Formula  Symmetry  Case  Theory  Result  measured
osbornite (titanium nitride)  -  -  PBEsol  length of lattice vector a 4.206 Å; crystal density 5.523 g cm⁻³; avg. NN distance rNN 2.103 Å; minimum first-shell distance around Ti 2.103 Å; maximum first-shell bond length around titanium 2.103 Å  a = 4.23 Å, density 5.43 g/cm³ (theoretical (fully dense) value)
Ba2HgZnO4  P4/mmm  -  PBEsol  length of lattice vector a 3.988 Å; c 9.226 Å; crystal density 6.844 g cm⁻³; avg. NN distance rNN 2.171 Å  -
SnGeSeTe  -  two-dimensional structure, uniaxial strain of +2% parallel to the shortest primitive vector  rev-vdW-DF2  length of lattice vector a 4.281 Å; b-axis length 4.522 Å; avg. NN distance rNN 2.730 Å; z_max − z_min of the atomic positions 8.705 Å; minimum first-shell distance around Ge 2.543 Å; maximum first-shell bond length around germanium 2.843 Å  -
LaIn3  Pm-3m  -  PBE  length of lattice vector a 4.794 Å; crystal density 7.283 g cm⁻³; avg. NN distance rNN 3.390 Å  a = 4.739 Å
C15 NbCr2  Fd-3m  -  PBEsol  length of lattice vector a 6.868 Å; crystal density 8.073 g cm⁻³; avg. NN distance rNN 2.568 Å; minimum first-shell distance around Nb 2.847 Å; maximum first-shell bond length around niobium 2.974 Å  a = 6.99 Å, density 7.7 g/cm³
WMoSe3Te  P3m1  -  PBE+D3(BJ)  length of lattice vector a 3.329 Å; c 12.95 Å; crystal density 8.605 g cm⁻³; avg. NN distance rNN 2.564 Å  -
Zr2GeSiO8  I-4  -  PBE  length of lattice vector a 4.844 Å; c 10.66 Å; crystal density 5.459 g cm⁻³; avg. NN distance rNN 1.801 Å; minimum first-shell distance around Si 1.674 Å; maximum first-shell bond length around silicon 1.674 Å  -
Ge2As2Te5  P-3m1  +2.4% (0001) biaxial strain  rev-vdW-DF2  length of lattice vector a 4.250 Å; c 16.24 Å; crystal density 6.098 g cm⁻³; avg. NN distance rNN 2.945 Å; minimum first-shell distance around As 2.885 Å; maximum first-shell bond length around arsenic 3.054 Å  unstrained Ge2As2Te5 (trigonal, P-3m1): a = 4.084, c = 17.01 Å, density 6.3 g/cm³ (X-ray density)
ZrSiS (zirconium silicon sulfide)  P4/nmm  +0.8% (110) biaxial strain  PBEsol  length of lattice vector a 3.524 Å; c 8.106 Å; crystal density 4.995 g cm⁻³; avg. NN distance rNN 2.580 Å; minimum first-shell distance around S 2.632 Å; maximum first-shell bond length around sulfur 2.847 Å  unstrained ZrSiS (tetragonal layered, P4/nmm): a = 3.546, c = 8.055 Å; unstrained ZrSiS (tetragonal, P4/nmm): density 4.96 g/cm³ (calculated from X-ray cell)
Mn3PtNi8  P4/mmm  -  PBE  length of lattice vector a 3.630 Å; c 10.77 Å; crystal density 9.704 g cm⁻³; avg. NN distance rNN 2.527 Å; minimum first-shell distance around Ni 2.519 Å; maximum first-shell bond length around nickel 2.621 Å  -
Ca5OSe4  I4/mmm  -  PBEsol  length of lattice vector a 4.072 Å; c 28.15 Å; crystal density 3.786 g cm⁻³; avg. NN distance rNN 2.676 Å  -
In3GaSe4  Pm  -2.4% uniaxial strain along [100]  PBE+D3(BJ)  length of lattice vector a 6.717 Å; b-axis length 3.993 Å; c 16.56 Å; crystal density 5.458 g cm⁻³; avg. NN distance rNN 2.580 Å; minimum first-shell distance around Se 2.470 Å  -
GeSn2N4  Pm  -  PBEsol  length of lattice vector a 8.458 Å; b-axis length 3.306 Å; c 8.484 Å; crystal density 5.849 g cm⁻³; avg. NN distance rNN 1.940 Å; lattice parameter β (conventional cell) 118.8 deg  -
ordered Sn0.5Ge0.5O2  R-3m  -  r2SCAN  length of lattice vector a 5.929 Å; c 29.03 Å; crystal density 2.878 g cm⁻³; avg. NN distance rNN 1.768 Å  -
δ-molybdenum mononitride  P63mc  -1% (0001) biaxial strain  PBEsol  length of lattice vector a 5.623 Å; c 5.650 Å; crystal density 9.441 g cm⁻³; avg. NN distance rNN 2.126 Å; relative change in the (0001) interplanar spacing 0.619 %  unstrained MoN (hexagonal): density 9.18 g/cm³ (theoretical (full) density); unstrained MoN (hexagonal, N superlattice, P63mc): a = 5.725, c = 5.608 Å
ScTaO4 (scandium tantalate)  P21/c  -  PBE  length of lattice vector a 7.451 Å; b-axis length 5.194 Å; c 7.570 Å; crystal density 6.682 g cm⁻³; avg. NN distance rNN 1.968 Å; lattice parameter β (conventional cell) 100.4 deg  -